Computed values

r2SCAN run on Zr2Cu8Be9 [R-3m] finished: computed VBM–CBM gap = 0.0 eV
HSE06 run on Co5Se4I2 [P-4m2] finished: computed VBM–CBM gap = 1.9 eV
HSE06 run on LaWN3 [C2/c] finished: computed VBM–CBM gap = 2.7 eV; vs observed: LaWN3 (R3c): band gap 1.2 eV (powder)
HSE06 run on tetragonal CsAuF2 [I4/mcm] finished: computed VBM–CBM gap = 4.0 eV
r²SCAN+rVV10 run on triclinic MgB2O4 (magnesium metaborate) [P-1] finished: computed VBM–CBM gap = 5.9 eV
r2SCAN run on monoclinic Li4GeO3(O2) [P2_1] finished: computed VBM–CBM gap = 3.2 eV
r²SCAN+U run on rhombohedral BaLaNiRuO6 [R3] finished: computed VBM–CBM gap = 1.5 eV
PBE run on cubic RhZrTe [F-43m] finished: computed VBM–CBM gap = 0.0 eV
r²SCAN0 run on Cs(PF6)Ne2 [Fm-3m] finished: computed VBM–CBM gap = 11.0 eV
r2SCAN run on HfPtCu [P4/nmm] finished: computed VBM–CBM gap = 0.0 eV
DD-r²SCANH with spin-orbit coupling run on ThP2O7 [C2/c] finished: computed VBM–CBM gap = 9.8 eV
r²SCANh run on RbLiWO4 [F-43m] finished: computed VBM–CBM gap = 5.5 eV
evGW0 run on monoclinic MgC2 (magnesium acetylide) [C2/c] finished: computed VBM–CBM gap = 6.2 eV
DD-RSH-CAM with spin-orbit coupling run on orthorhombic In2SiSe4 [I222] finished: computed VBM–CBM gap = 2.1 eV
HSE06 run on CdAs2 [I4122] finished: computed VBM–CBM gap = 0.9 eV; vs observed: band gap 1.0 eV (298 K)
r²SCAN+U run on NaCo2VO6 [Cm] finished: computed VBM–CBM gap = 1.9 eV
r2SCAN run on KLaEuF6 [P-6] finished: computed VBM–CBM gap = 0.7 eV
GW (G0W0@r²SCAN) run on monoclinic SrGe(BO3)2 [P2_1/c], start: r²SCAN finished: computed VBM–CBM gap = 7.6 eV
PBE run on hexagonal MgAuIn [P-62m] finished: computed VBM–CBM gap = 0.0 eV
r²SCAN+rVV10 run on monoclinic Bi7O5F11 [C2] finished: computed VBM–CBM gap = 4.5 eV; vs observed: band gap 4.05 eV (UV-vis diffuse reflectance)
HSE06 run on Zr2N2S [P63/mmc] finished: computed VBM–CBM gap = 1.4 eV; vs observed: Zr2N2S (P63/mmc): optical gap 2.9 eV (film, nanostructure, 99 nm, ellipsometry)
DD-r²SCANH with spin-orbit coupling run on PdCl3 [C2] finished: computed VBM–CBM gap = 0.9 eV
r2SCAN run on monoclinic SrCuIO6 [P2/m] finished: computed VBM–CBM gap = 0.7 eV
rev-vdW-DF2 run on orthorhombic LuHS2 [Cmc2_1] finished: computed VBM–CBM gap = 1.9 eV
r2SCAN run on YMnFe [Imma] finished: computed VBM–CBM gap = 0.0 eV
PBE run on rhombohedral KErTe2 [R-3m] (remark: 4f levels left out) finished: computed VBM–CBM gap = 1.4 eV
r²SCAN+U run on Na2NiTiO4 [P2/c] finished: computed VBM–CBM gap = 3.3 eV
r²SCAN+U run on cubic Ba2CoTeO6 [Fm-3m] finished: computed VBM–CBM gap = 2.1 eV
r2SCAN run on tetragonal Co12Zn4C3 [P4/mmm] finished: computed VBM–CBM gap = 0.0 eV
r2SCAN run on TaFeCo2 [P4/mmm] finished: computed VBM–CBM gap = 0.0 eV
G0W0 with spin-orbit coupling run on double perovskite calcium orthotellurate finished: computed VBM–CBM gap = 6.3 eV
HSE06 run on tetragonal CdSiN2 [I-42d] finished: computed VBM–CBM gap = 3.0 eV